According to GAM, CdHg3Te4 (R3m) (at 0.5 gigapascals) (remark: without LO-TO splitting) has a highest-frequency Γ mode without LO–TO splitting of 129 1/cm. At the DFT-LDA level, ZrS2Br2 (C2/m) (remark: without LO-TO splitting) shows a highest-frequency Γ mode without LO–TO splitting of 534 1/cm. According to PET-OMAD-S (machine-learned potential), zinc-blende GaSb (remark: without LO-TO splitting) has a highest-frequency Γ mode without LO–TO splitting of 214 1/cm. Experimentally, it has a highest zone-centre phonon of 225.6 cm⁻¹ (zinc blende, Raman scattering). According to DFT-LDA, InSiS3 (P-31m) (remark: without LO-TO splitting) has a highest-frequency Γ mode without LO–TO splitting of 573 1/cm. At the DFT (PBEsol) level, Cu2CdSnSeTe3 (Cm) (uniaxially strained by -3% along [010]) (remark: without LO-TO splitting) shows a highest-frequency Γ mode without LO–TO splitting of 202 1/cm. According to PBEsol+SOC, KZn4P2As (P4/mmm) (remark: without LO-TO splitting) has a highest-frequency Γ mode without LO–TO splitting of 309 1/cm. At the hybrid DFT (HSE06) level, Sc3InYN5 (Imm2) (remark: without LO-TO splitting) shows a highest-frequency Γ mode without LO–TO splitting of 641 1/cm. According to DFT (PBEsol), CoSi (Immm) (remark: without LO-TO splitting) has a highest-frequency Γ mode without LO–TO splitting of 521 1/cm. Experiment gives CoSi (B20 cubic, P213) a highest zone-centre phonon of 423.4 cm⁻¹ (single crystal, 40 K, inelastic neutron scattering). According to SevenNet-0 (machine-learned potential), Pb6CdSe7 (I4/mmm) (remark: without LO-TO splitting) has a highest-frequency Γ mode without LO–TO splitting of 162 1/cm. According to DFT (r2SCAN), CuCdGaS3 (Cm) (+3% biaxial strain in (001), no Poisson relaxation) (remark: without LO-TO splitting) has a highest-frequency Γ mode without LO–TO splitting of 350 1/cm. According to PET-OMat-S (machine-learned potential), TaWMo4 (P-3m1) (remark: without LO-TO splitting) has a highest-frequency Γ mode without LO–TO splitting of 229 1/cm. According to DFT (r2SCAN), ZrPb2 (Cmcm) (remark: without LO-TO splitting) has a highest-frequency Γ mode without LO–TO splitting of 154 1/cm. According to DFT (PBEsol), Pd3Ag (Pm-3m) (-0.75% biaxial strain parallel to (001)) (remark: without LO-TO splitting) has a highest-frequency Γ mode without LO–TO splitting of 223 1/cm. According to DFT (r2SCAN), CdZn4O5 (R3m) (+3% biaxial strain in the (0001) plane, other dimensions held) (remark: without LO-TO splitting) has a highest-frequency Γ mode without LO–TO splitting of 542 1/cm. At the DFT (PBEsol) level, ScPt2In (I-4m2) (remark: without LO-TO splitting) shows a highest-frequency Γ mode without LO–TO splitting of 260 1/cm. At the hybrid DFT (HSE06) level, alpha-SnS (+3% biaxial strain parallel to (001)) (remark: without LO-TO splitting) shows a highest-frequency Γ mode without LO–TO splitting of 301 1/cm. According to hybrid DFT (HSE06), WC-type TaN (+0.75% biaxial strain parallel to (10-10)) (remark: without LO-TO splitting) has a highest-frequency Γ mode without LO–TO splitting of 551 1/cm. At the DFT (r2SCAN) level, Li2SiS3 (Cmc21) (at 4 GPa) (remark: without LO-TO splitting) shows a highest-frequency Γ mode without LO–TO splitting of 616 1/cm. According to HSE12s, MgZrZn (P4/nmm) (remark: without LO-TO splitting) has a highest-frequency Γ mode without LO–TO splitting of 232 1/cm. At the PET-OMAD-S (machine-learned potential) level, In3AsSb2 (P3m1) (remark: without LO-TO splitting) shows a highest-frequency Γ mode without LO–TO splitting of 202 1/cm. At the rigid-ion Morse (force field) level, Ni2SnO4 (Fd-3m) (remark: not the ground state; without LO-TO splitting) shows a highest-frequency Γ mode without LO–TO splitting of 845 1/cm. At the hybrid DFT (HSE06) level, NiAs-type IrSn (+0.5% biaxial strain parallel to (11-20)) (remark: without LO-TO splitting) shows a highest-frequency Γ mode without LO–TO splitting of 175 1/cm. At the DFT (PBEsol) level, InGa3As4 (Amm2) (remark: without LO-TO splitting) shows a highest-frequency Γ mode without LO–TO splitting of 252 1/cm. At the optPBE-vdW level, IrSF (P3m1) (at 6 gigapascals) (remark: without LO-TO splitting) shows a highest-frequency Γ mode without LO–TO splitting of 467 1/cm.